Benchmark for HoAuPb (F-43m)

### Lattice constant a
| source | value | notes |
|---|---|---|
| DFT-PBEsol | 6.785 Å | calculated |
| experiment | 6.718 Å | diffraction |

### Volume
| source | value | notes |
|---|---|---|
| DFT-PBEsol | 26.03 Å³/atom | calculated |
| DFT-r2SCAN | 25.7 Å³/atom | calculated |
| vdW-DF3-opt2 | 25.69 Å³/atom | calculated |
| PET-OMat-S (machine-learned potential) | 26.44 Å³/atom | calculated |
| experiment | 25.27 Å³/atom | diffraction |